First-principles data

- cubic zinc telluride (ZnTe) (space group F-43m): DFT-PBE lattice parameter a 6.179 Å, mass per unit volume 5.433 g/cc, average distance from each atom to its closest neighbor 2.676 Å, closest atom–atom distance 2.676 Å; vs experiment: a = 6.089 Å (diffraction), density 5.636 g/cm³ (zincblende)
- tetragonal BrClLi6O2 (space group P4/mmm): DFT-r2SCAN lattice parameter a 3.902 Å, cell length c 7.807 Å
- ZrTiPt2Si4 (space group Pm), Au substituting for Pt (site 1 of 2), 25% Au: DFT-r2SCAN lattice parameter a 4.790 Å, b-axis lattice constant 3.623 Å, cell length c 7.405 Å, average bond length at the dopant site (6 nearest neighbors) 2.725 Å, ΔV_atom/V_atom 2.005 %
- AuGa, (001) surface slab, thickness t ≈ 13 Å: DFT-PBEsol lattice parameter a 3.642 Å, b-axis lattice constant 6.077 Å, average distance from each atom to its closest neighbor 2.604 Å, out-of-plane distance between the outermost atoms 11.33 Å
- monoclinic CuInSSe (space group Cc): DFT-PBE lattice parameter a 8.091 Å, b-axis lattice constant 8.098 Å, cell length c 7.034 Å, mass per unit volume 5.097 g/cc, average distance from each atom to its closest neighbor 2.406 Å, cell angle beta (conventional cell) 125.1 degrees
- orthorhombic scandium monosulfide (ScS) (space group Immm): DFT-PBEsol lattice parameter a 3.641 Å, b-axis lattice constant 3.644 Å, cell length c 5.155 Å, mass per unit volume 3.740 g/cc, average distance from each atom to its closest neighbor 2.576 Å, avg. distance from Sc to its 6 NNs 2.576 Å; vs experiment: ScS (Fm-3m): density 3.59 g/cm³ (pycnometry)
- orthorhombic Cu5La2Ni5 (space group Amm2): DFT-PBE lattice parameter a 8.126 Å, b-axis lattice constant 5.098 Å, cell length c 8.752 Å, mass per unit volume 8.144 g/cc, average distance from each atom to its closest neighbor 2.552 Å, avg. distance from La to its 18 NNs 3.144 Å
- tetragonal Ba2HfO6Zr (space group P4/mmm): DFT-PBE lattice parameter a 4.219 Å, cell length c 8.438 Å, mass per unit volume 7.081 g/cc, average distance from each atom to its closest neighbor 2.278 Å, avg. distance from Zr to its 6 NNs 2.114 Å
- rhombohedral Li2O6TeZr (space group R3), Te-site Nb, substituted fraction x = 1/4: DFT-r2SCAN lattice parameter a 5.170 Å, cell length c 13.95 Å, average bond length at the dopant site (6 nearest neighbors) 1.985 Å, ΔV_atom/V_atom 0.719 %
- Fe3PtNi8 (space group Pmmm): DFT-PBEsol lattice parameter a 3.544 Å, b-axis lattice constant 3.546 Å, cell length c 10.56 Å
- Ti2CN (space group R-3m): DFT-PBE lattice parameter a 3.031 Å, cell length c 14.90 Å
- rhombohedral AsB12P (space group R3m): DFT-r2SCAN lattice parameter a 6.057 Å, cell length c 11.87 Å